Computed values

formula, symmetry, case, lab value, functional, remark, electron work function [eV]
delafossite PdCoO2, R-3m, "(11-20) surface, 5.7 Å film", "PdCoO2 (R-3m): work function 7.8 eV (single crystal, (0001) face, scanning tunnelling microscopy)", PBEsol+U, -, 5.10
Ni2B, I4/mcm, "(100) surface, 7.5 Å film", -, DFT-PBEsol, -, 4.25
AuO₂, -, "(001)-cut slab, about 7 Å thick, with silver in place of the outermost gold", -, PBE+D3(BJ), -, 6.54
CoAl₆, -, "(001)-cut slab, about 13 Å thick, with gallium in place of the outermost aluminum", -, DFT (r2SCAN), -, 4.22
(101̄0)-oriented δ′-NbN surface, "P6₃/mmc, no. 194", 10.2 Å thick, NbN (phase not stated): work function 3.92 eV, rev-vdW-DF2, -, 3.98
InSc₂N₃, -, "(101̄0)-cut slab, ~11 Å slab cut parallel to {211} of the cubic parent structure, with P occupying the outermost N sites", -, DFT-PBE, -, 4.08
(0 1 0)-oriented NiSb₂ surface, "Pnnm, no. 58", 9.4 Å thick, -, DFT (r2SCAN), -, 4.67
FeAl, Pm-3m, "(110) surface, 8.1 Å film", -, DFT-PBE, -, 4.57
(112̄0)-oriented SrPtAs surface, "P6₃/mmc, no. 194", 4.3 Å thick, -, revPBE, -, 3.20
Zr3CN, R-3, "(0001) surface, 5.3 Å film", -, DFT-PBE, -, 3.97
theta-TaN, P-6m2, "(11-20) surface, 10.3 Å film", "TaN (phase not stated): work function 4.3 eV (film, approximate, gate metal)", DFT (LDA), -, 4.69
(0 0 1)-oriented rock-salt HfC surface, -, 20.9 Å thick, HfC (Fm-3m): work function 3.47 eV (298 K), DFT-PBE, -, 4.07
Ni2GeSi, Pmm2, "(110) surface, 6.9 Å film", -, DFT-PBEsol, -, 4.66
ordered HfTe₁.₅S₁.₅, -, "I atom occupying a S lattice site (I_S) (next to 2 Hf and 1 Te) in a sheet, 1 out of 12", -, DFT (r2SCAN), doubtful, 4.83
(0 0 1)-oriented Pt2Mo-type VNi₂ surface, -, 11.3 Å thick, -, DFT-PBE, -, 4.54
CV₂, -, "(101̄0)-cut slab, about 10 Å thick, with tungsten in place of the outermost vanadium", -, SCAN, -, 4.07
(112̄0)-oriented W₂CSi surface, "P6̄m2, no. 187", 8.9 Å thick, -, DFT-PBE, -, 4.46
(1 1 0)-oriented CoNiGeSi surface, "Pmm2, no. 25", 4.5 Å thick, -, DFT-PBE, -, 4.80
(0 1 0)-oriented TiNbO₄ surface, "Cmmm, no. 65", 13.5 Å thick, -, PBE+U, -, 4.07
TiSi, Cmmm, "(010) surface, 12.3 Å film", -, DFT-PBE, -, 3.59
(1 0 0)-oriented Fe₂Co surface, "Fmmm, no. 69", 4.3 Å thick, -, DFT-PBE, -, 3.83
(1 0 0)-oriented FeTeS surface, "Pmn2₁, no. 31", 5.4 Å thick, -, AM05, doubtful, 4.69
(1 0 0)-oriented Hf₄CN surface, "Cmmm, no. 65", 11.3 Å thick, -, DFT-PBEsol, -, 3.62
Zr3N2, R-3c, "(0001) surface, 5.2 Å film", -, DFT (LDA), -, 4.84